Computed values

Sc4PAs3 [Cmmm], uniaxial strain ε = +1.5% along [010]; r2SCAN-L; density of states N(E) averaged over approximately E_F ± 0.2 eV: 0.112 states/eV per atom
Rh4Bi4SeS3 [R3]; HSE06; maximum zone-centre phonon frequency ω_max of the modelled cell: 319.2 cm⁻¹; RhBiSe–RhBiS mixing energy (P213 endmembers as reference): 6.892 meV per atom
hexagonal MnCoGe [P63/mmc]; HSE03; total magnetic moment per atom: 1.60 Bohr magnetons per atom; vs expt.: saturation moment per atom = 0.9267 μB (hexagonal Ni2In-type, literature measurement)
TiNBr [R-3m], uniaxial [11-20] strain of -3%, laterally clamped; vdW-DF-cx; strain energy E_s: 8.458 meV per atom; stress along the uniaxial loading direction (positive for tension): -5.697 GPa